DFT results

| Crystal | Symmetry | System | Functional | Remark | Result | measured |
|---|---|---|---|---|---|---|
| cubic dititanium carbide | - | -1% (001) biaxial strain | DFT (PBE) | - | N(E) within ~0.4 eV of E_F 0.548 states/eV per atom; strain energy 1.715 meV atom⁻¹; mean in-plane stress σ_∥ (positive = tensile) -2.001 GPa | - |
| cobalt palladium germanide Co2PdGe | Fm-3m | - | DFT (PBE) | - | net spin moment 0.68 Bohr magnetons per atom | - |
| RuNiCu intermetallic | I4mm | uniaxial [100] strain of +1.5% | DFT (PBE) | - | cell length c 10.96 Å; ρ 9.976 g/cm³; nearest-neighbor distance averaged over all atoms 2.544 Å; shortest center-to-vertex distance in the Cu coordination polyhedron 2.562 Å; maximum distance from Cu to its first-shell neighbors 2.687 Å; mean transverse normal strain -0.557 % | - |
| WCu2S2Se2 | - | isolated sheet, biaxial strain ε_∥ = +0.8% | DFT-LDA | - | hole effective mass m_h* harmonically averaged over directions 0.506 m_0 | - |
| bcc elemental antimony | - | - | r2SCAN meta-GGA | - | mean atomic volume 26.8 A^3/atom | Sb (R-3m): volume 29.96 Å³/atom (4 K, diffraction) |
| ordered Hf0.5Zr0.5O2 | P-4m2 | uniaxial [001] strain of +2% | r2SCAN meta-GGA | - | hole effective mass m_h* harmonically averaged over directions 1.331 m_0 | - |
| α-tungsten silicide | - | -1% (001) biaxial strain | DFT (PBEsol) | without LO-TO splitting | top zone-centre optical mode 442 cm-1 | WSi2 (I4/mmm): highest zone-centre phonon 450 cm⁻¹ (film, Raman scattering) |
| yttrium scandium indium nitride Y2ScInN4 | R3m | - | PET-MAD-S 1.6+D3(BJ) (machine-learned potential) | - | min. optical phonon freq. at Γ (imag. as negative) 97.55 cm-1 | - |
| thallium indium sulfide (TlInS2) | R-3m | - | r2SCAN meta-GGA | - | hole effective mass m_h* harmonically averaged over directions 0.317 m_0; melting temperature T_m 1006 K | - |
| TiCrCN | R3m | - | DFT (PBE) | not the ground state | mean atomic volume 9.3 A^3/atom | - |
| ScNaSe2O6 | Pnma | +6.75% shear, axes [010] and [100] | mBJ | - | computed VBM–CBM gap 4.92 eV | unstrained ScNaSe2O6 (Pnma): optical gap 5.5 eV (298 K, UV-vis diffuse reflectance) |
| Cd3AlGaSnO8 | Cm | - | SCAN | doubtful | hole effective mass m_h* harmonically averaged over directions 2.524 m_0 | - |
| rhombohedral germanium(II) telluride | - | - | GW (G0W0 from PBE) | - | computed lowest direct bandgap 0.540 eV | - |
| tungsten hafnium vanadium oxide WHf2VO8 | Pm | lattice fixed to that of WTi2VO8 | DFT-LDA | - | N(E) within ~0.4 eV of E_F 0.323 states/eV per atom; spin polarization near the Fermi level 41.66 %; highest spin moment of any atom 1.432 μB | - |
| tantalum diarsenide (TaAs2) | C2/m | - | DFT (PBE) | - | ΔH_f -0.47 eV/atom | - |
| Ba2ZrTiO6 | P4/mmm | +2% uniaxial strain along [110] | rigid-ion Morse (force field) | - | strain energy 4.111 meV atom⁻¹; uniaxial stress (+ tensile, − compressive) 4.721 GPa | - |
| rubidium lithium tantalum oxide RbLiTa2O6 | R3m | - | DFT (PBEsol) | - | ρ 7.166 g/cm³; nearest-neighbor distance averaged over all atoms 2.025 Å; unit-cell edge length a 5.616 Å; cell length c 14.00 Å; mean Rb-site bond distance (CN = 12) 2.828 Å | - |
| titanium vanadium oxide TiVO4 | I-4m2 | +2.4% biaxial (110) strain at constant perpendicular cell length | PET-OMat-S (machine-learned potential) | - | strain energy 14.06 meV atom⁻¹; mean in-plane stress σ_∥ (positive = tensile) 7.798 GPa | - |
| titanium platinum silicide TiPtSi | Pnma | lattice fixed to that of ZrPtSi | DFT (PBEsol) | - | N(E) within ~0.4 eV of E_F 0.536 states/eV per atom; shear modulus (VRH average) 75.18 GPa; isotropic Young's modulus in the Voigt–Reuss–Hill (VRH) scheme 188.4 GPa | - |
| IrCoAl2 intermetallic | P4/mmm | uniaxial ε_[001] = +3.6%, ε_⊥ = 0 | DFT (PBEsol) | - | N(E) within ~0.2 eV of E_F 0.361 states/eV per atom; mean Fermi velocity ⟨v_F⟩ 3.814 10⁵ m/s; spin polarization near the Fermi level 34.91 %; highest spin moment of any atom 0.301 μB; strain energy 16.06 meV atom⁻¹; uniaxial stress (+ tensile, − compressive) 10.34 GPa | - |
| lithium platinum germanide LiPt2Ge | Fm-3m | - | r2SCAN meta-GGA | - | N(E) within ~0.2 eV of E_F 0.494 states/eV per atom; mean Fermi velocity ⟨v_F⟩ 6.483 10⁵ m/s | - |
| Fe3RhCo2 | Pmma | -0.8% uniaxial strain along [001] | DFT (PBE) | - | mean atomic volume 12.2 A^3/atom | - |
| GaIn2As2Sb | P-3m1 | -2.4% (0001) biaxial strain | r2SCAN meta-GGA | without LO-TO splitting | top zone-centre optical mode 151 cm-1 | - |
| LaZrNO2 | Pmma | - | r2SCAN meta-GGA | doubtful | hole effective mass m_h* harmonically averaged over directions 0.662 m_0 | - |